DFT results

1. SnVN2F2 (space group Pm): DFT (r2SCAN) (remark: doubtful: it includes the strain energy of another functional's geometry) heat of formation -1.38 eV per atom
2. MgSnSTe (space group R3m, No. 160), -1.5% biaxial strain in the (0001) plane, other dimensions held: HSE06@PBE calculated direct band gap 1.351 eV
3. AlCo2Nb (space group P4/mmm, No. 123), on the lattice of MoCo2Al: DFT-LDA DOS within ~0.2 eV of EF 0.675 states/eV per atom, mean carrier speed at the Fermi energy 4.180 10⁵ m/s
4. TaK2SbO6 (space group P4/mmm, No. 123), +1% uniaxial strain along [110]: DFT (r2SCAN) V/N 12.7 A^3/atom
5. ordered ZnS0.8Se0.2 (space group I-4m2, No. 119): Stillinger-Weber (force field) V/N 20.4 A^3/atom
6. TaLi2SbO6 (space group R3, No. 146): PET-OMat-S (machine-learned potential) bulk modulus B0 141 GPa
7. Ni3MnO4 (space group P2/m, No. 10): DFT (PBE) calculated band gap 0.00 eV
8. ordered Sn0.25Si0.75C (space group P-43m, No. 215), -0.5% uniaxial strain along [111]: GFN1-xTB (tight binding) E_strained − E_unstrained 0.321 meV/atom, uniaxial stress σ (positive in tension) -1.794 GPa
9. orthorhombic antimony triselenide: MACE-MPA-0+D3(BJ) (machine-learned potential) V/N 27.4 A^3/atom [experiment: volume 26.92 Å³/atom (diffraction)]
10. MnMo (space group R-3m, No. 166): LAK (remark: not the ground state) DOS within ~0.2 eV of EF 1.118 states/eV per atom, mean carrier speed at the Fermi energy 4.519 10⁵ m/s, spin polarization near the Fermi level -23.23 %, maximum atom-resolved spin moment 3.027 Bohr magnetons
11. yttrium tantalate (YTaO4) (space group I4_1md, No. 109): DFT (PBE) hole effective mass mh* harmonically averaged over directions 2.163 mₑ, G_VRH 67.19 GPa, polycrystalline Young's modulus (Hill) 178.8 GPa, c11 368.3 GPa, c12 18.10 GPa [experiment: YTaO4 (P2/c): Young's modulus 182 GPa (film, nanoindentation)]
12. ZnAu2GeS4 (space group I-42m, No. 121): PBE0 calculated band gap 1.28 eV